{"formula": "trigonal Co1 Cu1 Ga3 (11-20)", "sg": "P3m1, No. 156", "case": "8.2 Å thin film", "xc": "PBEsol", "work function Φ [eV]": 4.79}
{"formula": "Zr6CN3", "sg": "R3", "case": "neutral N vacancy (site 2 of 3), 30-atom cell, from the pure elements", "xc": "r²SCAN", "defect formation energy [eV]": 3.92}
{"formula": "tetragonal As1 Ta1", "sg": "I41md, No. 109", "xc": "PET-OMat-S (machine-learned potential)", "bulk modulus K [GPa]": 175}
{"formula": "3R-MoSSe", "sg": "R3m, No. 160", "case": "free-standing 2D crystal, 3-layer stack", "xc": "PBE+D3(BJ)", "average nearest-neighbour interatomic distance [angstrom]": 2.445, "z_max − z_min of the atomic positions [angstrom]": 15.57, "mean layer spacing [angstrom]": 6.163}
{"formula": "Hf2Zr2C3N", "sg": "R-3m", "case": "(11-20) surface, 8.2 Å film", "xc": "LDA", "mean density of states in a window of roughly ±0.2 eV centred on E_F [states/eV per atom]": 0.281}
{"formula": "NbV", "sg": "Cmmm", "xc": "rVV10", "mean density of states in a window of roughly ±0.2 eV centred on E_F [states/eV per atom]": 1.644, "average v_F [10⁵ m/s]": 3.914}
{"formula": "hexagonal Mo1 S4 Zr1", "sg": "P-6m2, No. 187", "case": "neutral Zr antisite on the Mo site (Zr_Mo), 24-atom cell, μ_i = μ_i(pure element)", "xc": "r2SCAN+rVV10", "remark": "doubtful: it includes the strain energy of another functional's geometry", "defect formation energy [eV]": -1.60}
{"formula": "Na2IrO3", "sg": "C2/m", "case": "Bi substituting for Ir, 25% Bi", "xc": "WC", "mean density of states in a window of roughly ±0.4 eV centred on E_F [states/eV per atom]": 0.382, "spin polarization P close to the Fermi level [%]": -28.86, "net μ_spin per cell [Bohr magnetons]": 1.966, "largest on-site spin moment [Bohr magnetons]": 0.479}
{"formula": "cubic F6 Zn1 Zr1", "sg": "Fm-3m, No. 225", "case": "O replacing F (O_F), with 4.17% oxygen", "xc": "PBE", "net μ_spin per cell [Bohr magnetons]": 1, "largest on-site spin moment [Bohr magnetons]": 0.754}
{"formula": "Cs2NbSbW2O12", "sg": "C2/m", "xc": "r²SCAN", "remark": "doubtful: the cell and its end members may not have kept one structure", "mixing enthalpy with respect to Imma CsSbWO6 and Imma CsNbWO6 [meV/atom]": -3.247}
{"formula": "orthorhombic MgGeN2", "sg": "Pna21, No. 33", "xc": "LDA", "unit-cell parameter a [angstrom]": 5.460, "b lattice parameter [angstrom]": 6.565, "c lattice constant [angstrom]": 5.135, "measured": "a = 5.502, b = 6.625, c = 5.184 Å (293 K, powder XRD, on the paper's own axes)"}
{"formula": "orthorhombic Ge1 O4 Sn1", "sg": "Cmmm, No. 65", "xc": "HSE06@PBE", "theoretical electronic band gap [eV]": 2.38}
{"formula": "tetragonal C1 Ge3 Si4", "sg": "P-42m, No. 111", "case": "neutral Ge antisite on the Si site (Ge_Si), -3% biaxial (001) strain, 32-atom supercell, elemental reference states", "xc": "PBEsol", "defect formation energy [eV]": 0.27}
{"formula": "orthorhombic Hf1 Pd1 Si1 (001)", "sg": "Pnma, No. 62", "case": "3.8 Å thin film", "xc": "PBEsol", "work function Φ [eV]": 3.68}
{"formula": "monoclinic Hf1 O4 Zr1", "sg": "P21, No. 4", "xc": "PBEsol", "shortest interatomic distance d_min [angstrom]": 2.030}
{"formula": "orthorhombic C3 Ta2 Zr1 (001)", "sg": "Immm, No. 71", "case": "9.6 Å thin film", "xc": "PET-OMat-S (machine-learned potential)", "surface formation energy [J/m2]": 3.42}
{"formula": "triclinic Ge4 Pb1 Si4 Sn3", "sg": "P1, No. 1", "xc": "PBEsol", "average distance between Pb and its 4 nearest neighbours [angstrom]": 2.764}
{"formula": "rhombohedral Al1 Ga1 In2 O6", "sg": "R3, No. 146", "case": "neutral Ga antisite on the In site (Ga_In) (site 2 of 2), 40-atom supercell", "xc": "PBE", "theoretical widest DOS gap near the Fermi level E_F [eV]": 2.163, "theoretical energy gap between occupied and unoccupied states [eV]": 2.163}
{"formula": "rhombohedral Ag1 Au3", "sg": "R-3m, No. 166", "case": "neutral Ag vacancy defect (Vac_Ag), 32-atom supercell", "xc": "r²SCAN", "remark": "doubtful", "mean density of states in a window of roughly ±0.4 eV centred on E_F [states/eV per atom]": 0.333}
{"formula": "tetragonal La1 Nb2 O8 Sc1", "sg": "I-4, No. 82", "xc": "MACE-MPA-0 (machine-learned potential)", "V/N [Å^3/atom]": 13.0}
{"formula": "orthorhombic Ge1 O4 Si1", "sg": "Cmmm, No. 65", "xc": "SevenNet-0 (machine-learned potential)", "V/N [Å^3/atom]": 8.9}
{"formula": "tetragonal Ge1 Hf1 O8 Si1 Sn1", "sg": "I-4m2, No. 119", "xc": "mBJ", "theoretical electronic band gap [eV]": 2.71}
{"formula": "CoAl", "sg": "R-3m", "case": "(11-20) surface, 5.4 Å film", "xc": "PBE", "mean density of states in a window of roughly ±0.2 eV centred on E_F [states/eV per atom]": 0.993, "spin polarization P close to the Fermi level [%]": -47.36, "largest on-site spin moment [Bohr magnetons]": 1.104}
{"formula": "cubic Cr1 Si1", "sg": "P213, No. 198", "xc": "PET-OMat-S (machine-learned potential)", "V/N [Å^3/atom]": 12.1, "measured": "volume 12.33 Å³/atom (diffraction)"}